Calculated properties

GW (G0W0 from PBE) predicts that C [Fd3̄m] ((001) biaxial strain, ε∥ = +2%, ε⊥ = 0) has a computed band-gap energy of 4.83 eV. In experiments on unstrained C (diamond II, Fd-3m), the band gap is 5.47 eV.
DFT (r2SCAN) predicts that rorisite (CaFCl) has a computed band-gap energy of 6.28 eV.
GW (G0W0 from LDA) predicts that beta-Li₃Sb has a computed band-gap energy of 1.37 eV. Measurements on it find a band gap of 1.25 eV (β).
DFT-PBEsol predicts that elpasolite (K₂NaAlF₆) has a computed band-gap energy of 7.02 eV.
revPBE predicts that nickel boride (NiB) [Cmcm] (ε_biax = -3.6% in the (100) plane) has a computed band-gap energy of 0.00 eV. Experiment gives unstrained NiB (Cmcm) a band gap of 0 eV (metallic, no gap).
DFT (r2SCAN) gives WTa₂ intermetallic [P3̄m1] a computed band-gap energy of 0.00 eV.
AM05 predicts that CaF2-type CoSi₂ (2 GPa) has a computed band-gap energy of 0.00 eV.
hybrid DFT (HSE06) predicts that greenockite (CdS) has a computed band-gap energy of 2.28 eV. Experimentally, CdS (P63mc) has a band gap of 2.42 eV.
DFT-PBEsol gives strontium calcium magnesium antimonide (SrCaMg₄Sb₄) [C2/m] a computed band-gap energy of 0.77 eV.
DFT-PBEsol predicts that nickel indium sulfide (Ni₃In₂S₂) [R3̄m] has a computed band-gap energy of 0.00 eV.
GW (G0W0 from PBE) gives scandium aluminum nitride (Sc₂AlN₃) [P3̄m1] a computed band-gap energy of 1.34 eV.
optB88-vdW predicts that Heusler YPd₂Sn has a computed band-gap energy of 0.00 eV. Experimentally, it has a band gap of 0 eV (D0_3 (BiF3 type), a metal, no gap).